InGa2N3 (space group C2221) was studied in MACE-MPA-0 (machine-learned potential), where its volume equals 13.0 Å³/atom.

S (space group C2/m) was studied in DFT-LDA, where its volume equals 16.6 Å³/atom. Experiment gives S (Fddd) a volume of 25.52 Å³/atom (diffraction).